Ti4PdPt3Ge4 (P-43m, No. 215) by HSE06 => computed E_g 1.4 eV
Pd2Ag2Al (I4/mmm, No. 139) by PBEsol => computed E_g 0.0 eV
LaPbO2Br (I4mm, No. 107), (001) in-plane biaxial strain of -1% by PBEsol => computed E_g 2.9 eV
SnGe4Se2Te3 (Cm, No. 8) by TASK => computed E_g 0.4 eV
Zr3Co (Cmcm), +1.5% shear strain between [010] and [001] by r2SCAN => computed E_g 0.0 eV
V6Mo3MnCr2 (Cmmm, No. 65) by HSE06 => computed E_g 0.0 eV
Ba4C3F (Pm-3m, No. 221), at the lattice parameters of Ba4O3F by HISS => computed E_g 0.0 eV
K2NiF4-type Rb2CdCl4 by HSE06 => computed E_g 4.6 eV
Fr2CsRbPt2H4 (Amm2, No. 38) by HISS => computed E_g 2.1 eV
ordered In0.5Al0.5Sb (P-4m2, No. 115), (001) in-plane biaxial strain of -1.6% by MS0 => computed E_g 0.8 eV
heazlewoodite (Ni3S2) by HSE03 => computed E_g 0.0 eV [lab value: band gap 0 eV (a metal, no gap)]
PbCl3 (Fm-3m) by vdW-DF => computed E_g 0.0 eV
FrBr2 (C2/m) by HSE06 => computed E_g 3.2 eV
CuAgZnSiSe4 (I-4, No. 82) by TASK => computed E_g 1.4 eV
BaSr3Ca2O6 (C2/m, No. 12) by PBEsol => computed E_g 2.4 eV
ZnHfO3 (R3c, No. 161), under uniaxial strain of +1.5% in the [1-100] direction by HISS => computed E_g 6.3 eV
GeSi6C7 (R3m), on the lattice of SnSi6C7 by r2SCAN => computed E_g 2.1 eV
TiCrNiAl (F-43m, No. 216) by HSE06 => computed E_g 0.2 eV
Sr2YAgSe4 (P2/m, No. 10), 2 GPa by HSE06 => computed E_g 1.5 eV
wurtzite ZnS (P6_3mc, No. 186), under uniaxial strain of +2.25% in the [1-100] direction by HSE06 => computed E_g 3.2 eV [lab value: unstrained ZnS (2H, P63mc): band gap 3.91 eV (2 K, gap at Gamma)]
Ti2Os3P2 (R3m) by HSE06 => computed E_g 0.6 eV
YHAt2 (P6_3/mmc, No. 194) by HSE06+D3 => computed E_g 3.3 eV
Fe7CoN2 (I4/mmm, No. 139) by MS0 => computed E_g 0.0 eV
ordered Cs0.6Li0.4I (Imm2, No. 44) by B3PW91 => computed E_g 5.1 eV
Sc2RuCo (Fm-3m) by SOGGA11 => computed E_g 0.0 eV
Cs2Pb2O3 (R-3m) by LDA => computed E_g 1.0 eV
W2RuNi (Pmm2, No. 25) by HSE06 => computed E_g 0.0 eV
HfTiSi2S8 (I-4m2, No. 119) by HSE06 => computed E_g 1.8 eV
CsAg2Br3 (Immm, No. 71), at the lattice parameters of CsAg2Cl3 by HSE06 => computed E_g 2.6 eV
CsSbCl6 (R-3, No. 148), +2.4% (0001) biaxial strain, out-of-plane dimension fixed by RS-DDH => computed E_g 4.9 eV
Al3NP2 (Imm2), at 15 GPa by HSE06 => computed E_g 0.6 eV
Al4RhNi (I4/mmm, No. 139), at the lattice parameters of Mg4RhNi by PBEsol => computed E_g 0.0 eV